DFT results

SevenNet-l3i5 (machine-learned potential) gives In2NAs (P3m1, No. 156) a volume of 21.9 A^3/atom.
PBEsol gives TiNbMo2 (Imm2) an a-axis lattice constant of 3.156 angstrom, a b of 4.422 angstrom, a unit-cell edge length c of 9.099 angstrom, a ρ of 8.699 g/cm^3, a ⟨dNN⟩ of 2.692 angstrom and a shortest Ti–X distance (X in the first shell) of 2.719 angstrom.
SevenNet-l3i5 (machine-learned potential) predicts that Mg3Zn2O5 (R-3m) (-1.5% uniaxial strain along [0001]) has a volume of 9.8 A^3/atom.
r2SCAN gives stage-1 rubidium graphite (external pressure of 8 GPa) a volume of 11.9 A^3/atom.
LDA (VWN) predicts that tantalum ditelluride (Pa-3, No. 205) (remark: doubtful: it includes the strain energy of another functional's geometry) has an energy relative to the C2/m phase of 441.7 meV atom⁻¹.
r2SCAN gives Sn2SiGeO8 (Pmmm, No. 47) an a-axis lattice constant of 3.002 angstrom, a b of 6.398 angstrom, a unit-cell edge length c of 6.521 angstrom, a ρ of 6.181 g/cm^3 and a ⟨dNN⟩ of 1.901 angstrom.
HSE06 gives Cs2MoTlF6 (Fm-3m) a net magnetic moment μ of 0.30 μB/atom.
PBE gives L12 VRh3 a calculated energy gap of 0.00 eV.
PBE predicts that MnFeCo2Pt2Ni2 (P4/mmm) (+1.2% biaxial strain in the (001) plane) has a strain perpendicular to the (001) plane of -1.597 %.
PBEsol gives PdAs2O6 (P-31m) (on the lattice of NiAs2O6) a bulk modulus B of 247 GPa.
PET-MAD-S 1.6 (machine-learned potential) predicts that NbTaGe2 (P4/mmm, No. 123) has a single-crystal elastic constant C44 of 16.49 GPa, a polycrystalline Poisson's ratio ν (Hill average) of 0.341, a speed of sound (longitudinal, polycrystalline) of 4.730 km/s, a polycrystalline transverse sound velocity of 2.326 km/s and an elastic-constant Debye temperature TD of 297.8 K.
PBE gives Sr2HfSnO6 (C2/m, No. 12) (external pressure of 1.5 GPa) an a-axis lattice constant of 10.00 angstrom, a b of 5.791 angstrom, a unit-cell edge length c of 5.814 angstrom, a ρ of 6.883 g/cm^3 and a ⟨dNN⟩ of 2.164 angstrom.
PET-OMat-S (machine-learned potential) gives Zn4S2SeTe (P3m1, No. 156) (ordered, space group P3m1, 10% unlike pairs) a volume of 23.3 A^3/atom.
PBE predicts that DyVC4 (Pbam) has an enthalpy of formation of 0.31 eV per atom.
PBEsol predicts that InGaNAs (Pm) (-1% uniaxial strain along [010]) has a calculated energy gap of 0.00 eV.
PBEsol gives Ba3HfPb2O9 (P4/mmm) an enthalpy of formation of -2.29 eV per atom.
LDA gives PbCdSeTe (R3m, No. 160) (uniaxial strain ε = +0.8% along [0001]) a volume of 26.9 A^3/atom.
r2SCAN predicts that Ga4Al3As6P (I-4m2) has a hole effective mass (harmonic mean over directions) of 0.219 m0.
r2SCAN gives Li2AgIn (F-43m) a volume of 17.6 A^3/atom. When Li2AgIn (F-43m) is measured, the volume is 17.74 Å³/atom (diffraction).
PBE predicts that RuRhNiAl (F-43m, No. 216) (remark: doubtful) has an enthalpy of formation of -0.31 eV per atom.
GLLB-SC gives GeC (R-3m) a hole effective mass (harmonic mean over directions) of 0.848 m0.
PBE gives a 2D slab of germanium selenide (under an in-plane biaxial strain of +3%) an IP of 4.95 eV.
LDA predicts that a 2D slab of TiSnSSe3 (remark: without LO-TO splitting) has a highest Γ-point phonon frequency of 358 cm-1.
PET-OMat-S (machine-learned potential) gives ScInO3 (P6_3/mmc, No. 194) (external pressure of 9 GPa) a volume of 12.6 A^3/atom.